Simulation summary

| Crystal | Symmetry | Case | measured | Theory | Remark | Result |
|---|---|---|---|---|---|---|
| PdNiSi<sub>4</sub> | P4/mmm | - | - | DFT (r2SCAN) | - | density 5.309 g/cm³; mean distance to the nearest neighbour 2.375 Å; mean distance from Ni to its 8 nearest neighbours 2.352 Å; mean distance from Pd to its 8 nearest neighbours 2.490 Å |
| Al<sub>2</sub>CuNiPt<sub>2</sub> | R3m | - | - | PBEsol+DMFT | - | largest lasting moment of a d shell in the paramagnet 0.275 μB; largest instantaneous moment of a d shell 1.027 μB; mass enhancement of the quasiparticles 1.578 |
| ordered BeTe<sub>0.25</sub>Se<sub>0.75</sub> | Amm2 | - | - | DFT-PBEsol | - | highest zone-centre vibration of the computed cell 567.7 cm⁻¹; energy of mixing from BeSe and BeTe in the P42/mnm structure 27.07 meV/atom |
| ordered CuIn<sub>0.5</sub>Ga<sub>0.5</sub>S<sub>2</sub> | I-4 | - | - | TASK | - | calculated band gap 1.3 eV |
| Si<sub>3</sub>As<sub>4</sub> | P-43m | - | - | DFT (r2SCAN) | - | lowest optical phonon at the zone centre (negative if imaginary) 102.7 cm⁻¹; mean lattice thermal conductivity at 300 K 20.59 W/(m K); mean lattice thermal conductivity at 300 K with a single isotope of each element 20.89 W/(m K) |
| ordered Sc<sub>0.25</sub>In<sub>0.25</sub>Al<sub>0.5</sub>N | C2/m | - | - | HISS | without LO-TO splitting | top optical phonon 721 cm-1 |
| RhPtMo<sub>2</sub> | Cmmm | - | - | DFT (LDA) | - | density of states within about 0.2 eV of the Fermi level 0.733 states/eV per atom; mean Fermi velocity 4.710 10⁵ m/s |
| InSn<sub>2</sub>Au | I4/mmm | on the lattice of AuAg2In | - | DFT (r2SCAN) | - | density of states within about 0.2 eV of the Fermi level 0.344 states/eV per atom; Drude plasma energy (mean over directions) 10.65 eV; Drude plasma energy (in the basal plane) 10.45 eV; Drude plasma energy (along c) 11.04 eV; resistivity times mean free path, ρλ (mean over directions) 6.897 10⁻¹⁶ Ω m²; resistivity times mean free path, ρλ (in the basal plane) 7.270 10⁻¹⁶ Ω m² |
| BaYTe2F | P4/mmm | - | - | PET-MAD-S 1.6+D3(BJ) (machine-learned potential) | - | elastic constant C44 17.14 GPa; Poisson's ratio (Hill average) 0.255; longitudinal speed of sound in a polycrystal 4.165 km/s; transverse speed of sound in a polycrystal 2.390 km/s; elastic Debye temperature 250.1 K |
| In4GaP3Sb2 | Imm2 | - | - | DFT (r2SCAN) | - | volume 28 Å³/atom |
| In<sub>3</sub>MgBa | I-4m2 | -1% biaxial strain in the (001) plane | - | DFT-PBEsol | - | lowest optical phonon at the zone centre (negative if imaginary) 49.97 cm⁻¹ |
| AgPt | P-6m2 | - | - | DFT-PBEsol | - | density of states within about 0.2 eV of the Fermi level 0.404 states/eV per atom; mean Fermi velocity 8.587 10⁵ m/s; Drude plasma energy (mean over directions) 7.010 eV; Drude plasma energy (in the basal plane) 7.602 eV; Drude plasma energy (along c) 5.643 eV; resistivity times mean free path, ρλ (mean over directions) 8.562 10⁻¹⁶ Ω m² |
| SrO<sub>2</sub> | C2/c | - | SrO2 (I4/mmm): highest zone-centre phonon 865 cm⁻¹ (powder, Raman) | DFT-PBEsol | without LO-TO splitting | top optical phonon 889 cm-1 |
| Rb3K3OTe2 | Fmm2 | - | - | DFT (LDA) | - | energy of formation -1.1 eV/atom |
| Al<sub>2</sub>MgSe<sub>4</sub> | I-42m | -1.5% biaxial strain in the (001) plane | - | DFT (LDA) | - | lowest optical phonon at the zone centre (negative if imaginary) 83.38 cm⁻¹; mean electronic relative permittivity 5.890; long-wavelength refractive index (mean over directions) 2.427; birefringence (extraordinary less ordinary index) -0.078 |
| D019 Fe3Sn | P63/mmc | +2.4% biaxial strain in the (0001) plane | - | MACE-MPA-0 (machine-learned potential) | without LO-TO splitting | top optical phonon 173 cm-1 |